Computed values

Calculations on a neutral thallium-on-osmium antisite (TlOs) in rhombohedral OsTlO$_{3}$ (R$\bar{3}$) (40-atom host supercell) with r2SCAN meta-GGA (remark: doubtful) yield a largest single-site spin moment (m$_{max}$) of 1.262 μ_B.
Calculations on orthorhombic Na$_{2}$ZnCuF$_{6}$ (Amm2) with r2SCAN meta-GGA yield a largest single-site spin moment (m$_{max}$) of 0.805 μ_B.
With BEEF-vdW, we obtain for rhombohedral bismuth ferrite (R3c) a largest single-site spin moment (m$_{max}$) of 3.706 μ_B. Experimentally, it has an ordered moment of 4.11 μB (rhombohedrally distorted perovskite, single crystal, for Fe).
With HSE06 hybrid DFT, we obtain for the monoclinic VNbO$_{4}$(001) surface (C2/m) (film thickness 18.7 Å) a largest single-site spin moment (m$_{max}$) of 1.610 μ_B.
With optB88-vdW, we obtain for the (010) surface plane of monoclinic Fe$_{2}$P$_{2}$O$_{7}$ (ferrous pyrophosphate) (C2/m) (film thickness 8.0 Å) a largest single-site spin moment (m$_{max}$) of 3.634 μ_B.
Calculations on ZnCoTe2O6 (P21/c) with PBEsol+SOC yield a largest single-site spin moment (m$_{max}$) of 2.541 μ_B and a magnitude of the largest atomic orbital magnetic moment of 0.201 μ_B.
Calculations on monoclinic PbCuF$_{4}$ (C2/m) with r2SCAN meta-GGA yield a largest single-site spin moment (m$_{max}$) of 0.747 μ_B.
With r2SCAN meta-GGA, we obtain for rhombohedral InCoF$_{6}$ (R$\bar{3}$) a largest single-site spin moment (m$_{max}$) of 3.215 μ_B.
With r2SCAN meta-GGA, we obtain for HNiOCl (P63mc) a largest single-site spin moment (m$_{max}$) of 1.657 μ_B.
Calculations on MnZnTi2O6 (R3) with N12 yield a largest single-site spin moment (m$_{max}$) of 4.284 μ_B.
With r2SCAN meta-GGA, we obtain for nickel at the cobalt position (NiCo) in orthorhombic CoPO$_{4}$ (cobalt(III) phosphate) (Pnma) (doped with 12.5% nickel) (remark: not the ground state) a largest single-site spin moment (m$_{max}$) of 3.029 μ_B.
Calculations on the (100) surface of FeCoNi3 (I4mm) (3.7 Å film) with HSE06 hybrid DFT yield a largest single-site spin moment (m$_{max}$) of 3.323 μ_B.
Calculations on trigonal SrFeRuO$_{6}$ (P312) with PBEsol+U (remark: doubtful: the cell isn't fully relaxed) yield a largest single-site spin moment (m$_{max}$) of 4.044 μ_B and an energy relative to the composition-weighted average of SrRu$_{2}$O$_{6}$ and SrFe$_{2}$O$_{6}$ in their P$\bar{3}$1m forms of -5.010 meV atom⁻¹.
Calculations on Cd11InHg4Zn8S24 (P3m1) with HSE06 hybrid DFT (remark: doubtful) yield a largest single-site spin moment (m$_{max}$) of 0.000 μ_B.
Calculations on monoclinic LiSc$_{2}$RuO$_{6}$ (P2$_{1}$/c) with optB88-vdW (remark: not the ground state) yield a largest single-site spin moment (m$_{max}$) of 1.812 μ_B.
Calculations on cubic Ba$_{2}$UCoO$_{6}$ (Fm$\bar{3}$m) with optB86b-vdW+U+SOC yield a largest single-site spin moment (m$_{max}$) of 2.365 μ_B and a magnitude of the largest atomic orbital magnetic moment of 0.276 μ_B.
With DFT (PBEsol), we obtain for monoclinic FeMn$_{2}$S$_{4}$ (Cm) a largest single-site spin moment (m$_{max}$) of 3.280 μ_B.
With HISS, we obtain for the (10$\bar{1}$0) surface plane of hexagonal CeBr$_{3}$ (cerium bromide) (P6$_{3}$/m) (film thickness 13.8 Å) a largest single-site spin moment (m$_{max}$) of 0.991 μ_B.
With r2SCAN+rVV10, we obtain for a neutral tin-on-selenium antisite (SnSe) (next to 3 Ca, 1 Mn and 2 Sn) in monoclinic Ca$_{2}$MnSnSe$_{4}$ (P2/m) (32-atom host supercell) a largest single-site spin moment (m$_{max}$) of 4.620 μ_B.
With BLYP+SOC, we obtain for cubic Mn$_{2}$CoAl (F$\bar{4}$3m) a largest single-site spin moment (m$_{max}$) of 2.561 μ_B and a magnitude of the largest atomic orbital magnetic moment of 0.065 μ_B.
Calculations on tetragonal Li$_{2}$EuGeS$_{4}$ (I$\bar{4}$2m) with HSE06 hybrid DFT yield a largest single-site spin moment (m$_{max}$) of 6.941 μ_B.
Calculations on orthorhombic Ti$_{2}$NbVO$_{8}$ (Immm) with r2SCAN+D3(BJ) yield a largest single-site spin moment (m$_{max}$) of 1.548 μ_B.
Calculations on the orthorhombic Mn$_{2}$HfWO$_{8}$(010) surface (Cmmm) (film thickness 3.5 Å) with r2SCAN meta-GGA (remark: not the ground state) yield a largest single-site spin moment (m$_{max}$) of 3.432 μ_B.
With DFT (PBEsol), we obtain for a neutral vacant fluorine site (VF) in cubic Fr$_{3}$IrF$_{6}$ (Fm$\bar{3}$m) (30-atom host supercell) (remark: doubtful: differences from other cells or methods may come from unequal k-meshes, smearings or other settings) a largest single-site spin moment (m$_{max}$) of 0.453 μ_B.